DFT results

[r2SCAN+rVV10] hexagonal close-packed Rh: density of states within about 0.2 eV of the Fermi level = 1.608 states/eV per atom, Drude plasma energy (mean over directions) = 8.542 eV, Drude plasma energy (in the basal plane) = 8.010 eV, Drude plasma energy (along c) = 9.517 eV, resistivity times mean free path, ρλ (mean over directions) = 3.671 10⁻¹⁶ Ω m², resistivity times mean free path, ρλ (in the basal plane) = 4.508 10⁻¹⁶ Ω m² [experimental value: Rh (Fm-3m): plasma energy 4.16 eV (from infrared Drude fit, optical), plasma energy 5.19 eV (from infrared Drude fit, optical), product of resistivity and mean free path 4.5 10⁻¹⁶ Ω m² (film, by Fuchs' model, Fuchs-Sondheimer fit of resistivity against thickness)]
[HSE06] TiAu2Al (P63/mmc, no. 194): density of states within about 0.2 eV of the Fermi level = 0.446 states/eV per atom